Calculated properties

We ran PBE+D3(BJ) on zinc selenide (+3% biaxial strain parallel to (111)) and found that its volume is 23 A^3/atom. As measured, unstrained ZnSe (F-43m) has a volume of 22.76 Å³/atom (diffraction).
We ran PBE0@PBE on GaAlO3 [R3c] ((10-10) plane strained biaxially by +1.5%, remaining dimensions unchanged) and found that its theoretical band gap is 6.1 eV. As measured, GaAlO3 (alloy, R-3c) has a band gap of 6.45 eV (film, XPS energy-loss onset).
We ran LDA on Ru2PtNi [Cmmm] (lattice parameters set to Fe2PtNi values) and found that its net magnetic moment μ is 0.0 μ_B/atom.
We ran RPBE on In3NPAs [P3m1] and found that its N(E) within ~0.2 eV of EF is 0.116 states/eV per atom.
When pyrite cobalt disulfide is calculated with PBEsol, the net magnetic moment μ is 0.3 μ_B/atom. Measurements on CoS2 (Pa-3) find a saturation moment per atom of 0.28 μB (bulk, printed per Co atom).
We ran PBE on HfZrNi2Sn2 [R3m] ((11-20) plane strained biaxially by +4.5%, remaining dimensions unchanged) and found that its avg. NN distance rNN is 2.700 angstrom, its minimum distance from Sn to its nearest neighbors is 2.705 angstrom and its longest Sn bond length in the first coordination shell is 2.794 angstrom.
When CrGe2S3 [Immm] (+2.4% strain applied along the [001] axis) is calculated with PBEsol, the N(E) within ~0.2 eV of EF is 0.266 states/eV per atom, the DOS spin polarization near EF is 97.65 %, the maximum atom-resolved spin moment is 3.484 μ_B, the elastic strain energy is 2.177 meV per atom and the uniaxial tensile stress (negative in compression) is 1.653 GPa.
When SnGe4Te5 [Cm] is calculated with r2SCAN, the minimum distance from Te to its nearest neighbors is 2.811 angstrom and the longest Te bond length in the first coordination shell is 3.399 angstrom.
When AgCo2CuAl2 [P-4m2] (lattice parameters set to IrCo2CuAl2 values) is calculated with PBEsol, the avg. NN distance rNN is 2.365 angstrom and the Ag-site bond length averaged over the 10 nearest neighbours is 2.577 angstrom.
We ran PBE on AgNiO4 [Amm2] and found that its N(E) within ~0.2 eV of EF is 0.563 states/eV per atom.
We ran PBEsol on 4H-silicon carbide (+3% biaxial strain parallel to (0001)) (remark: without LO-TO splitting) and found that its highest optical phonon frequency at Γ is 879 cm^-1. Experimentally, unstrained SiC (3-layer polytype, F-43m) has a highest zone-centre phonon of 795 cm⁻¹ (Raman).
When CdZnSn2O6 [R3] is calculated with HSE06@PBE, the theoretical minimum vertical band gap is 2.974 eV.
When GaSc2InN4 [P4/mmm] is calculated with SevenNet-0 (machine-learned potential), the GH is 106.9 GPa, the E_Hill is 272.7 GPa, the single-crystal elastic constant C11 is 333.1 GPa, the single-crystal elastic constant C12 is 131.5 GPa, the single-crystal elastic constant C13 is 138.7 GPa and the single-crystal elastic constant C33 is 340.2 GPa.
When hafnium germanate [P-4m2] is calculated with PBE+U, the min. optical phonon freq. at Γ (imag. as negative) is 34.28 cm^-1.
When W2SSe3 [P3m1] is calculated with LDA (VWN), the theoretical minimum vertical band gap is 1.303 eV.
When PtCuAsS2 [Cmc2_1] (-2.4% strain applied along the [010] axis) is calculated with PBEsol, the volume is 17 A^3/atom. As measured, unstrained PtCuAsS2 (Cmc21) has a volume of 17.45 Å³/atom (diffraction).
We ran PBE on V2Se5 [I4/mmm] (at 1.5 GPa) and found that its a is 6.461 angstrom, its unit-cell edge length c is 11.30 angstrom, its ρ_calc is 3.498 g/cm^3, its avg. NN distance rNN is 2.311 angstrom and its Se-site bond length averaged over the 2 nearest neighbours is 2.334 angstrom.
When KIF2 [R-3m] is calculated with PBE0, the theoretical minimum vertical band gap is 4.910 eV.
We ran PBEsol on InGaAl2O6 [Cm] and found that its bulk modulus K is 163 GPa.
We ran PBEsol on InTaN2O [C2/m] and found that its hole conductivity effective mass (directional harmonic mean) is 0.387 mₑ.
We ran TPSS on Ta2VN3 [P-6] (remark: doubtful) and found that its N(E) within ~0.2 eV of EF is 0.181 states/eV per atom.
When a 2D sheet of ScGe2SbS5 (uniaxially strained by +2% along a shortest lattice vector) is calculated with PBE, the avg. NN distance rNN is 2.576 angstrom, the height difference Δz between the highest and lowest atoms is 12.39 angstrom, the minimum distance from Ge to its nearest neighbors is 2.569 angstrom, the longest Ge bond length in the first coordination shell is 2.918 angstrom and the in-plane lateral strain is -0.028 %.
When GeSiO4 [C2] is calculated with PBE, the theoretical band gap is 3.9 eV.
When TiSeTe [P-3m1] is calculated with PBE+D3(BJ), the ρ_calc is 5.958 g/cm^3, the avg. NN distance rNN is 2.624 angstrom, the a is 3.567 angstrom, the unit-cell edge length c is 12.87 angstrom and the Ti-site bond length averaged over the 6 nearest neighbours is 2.667 angstrom. Measurements on TiSeTe (CdI2 type, P-3m1) find a density of 5.79 g/cm³ (X-ray diffraction).